First-principles data

## Zr5Al3 in I4/mcm
DFT (r2SCAN) results
largest atomic moment: 0.36 μB
magnetisation: 0.18 T
size of the spin polarisation at Fermi level: 31 %
lead of parallel spins over the best other order: 0.0 meV per magnetic atom

## MnO₂ in Pnma, no. 62
r²SCAN+U results
largest atomic moment: 2.60 μB
magnetisation: 0.00 T
lead of parallel spins over the best other order: -29 meV per magnetic atom
observed: MnO2 (rutile, P42/mnm): ordered moment = 2.34 μB (for Mn, neutron scattering)

## Gd₅Mg₂Ag₁₀Cd₃ in I4/mmm, no. 139
DFT (r2SCAN) results
largest atomic moment: 7.22 μB
magnetisation: 1.05 T
size of the spin polarisation at Fermi level: 7 %
lead of parallel spins over the best other order: 14 meV per magnetic atom

## K₂Cr₃S₄ in Fmmm, no. 69
r²SCAN+rVV10 results
remark: the magnetic order is undecided
largest atomic moment: 3.18 μB
magnetisation: 0.00 T
lead of parallel spins over the best other order: -302 meV per magnetic atom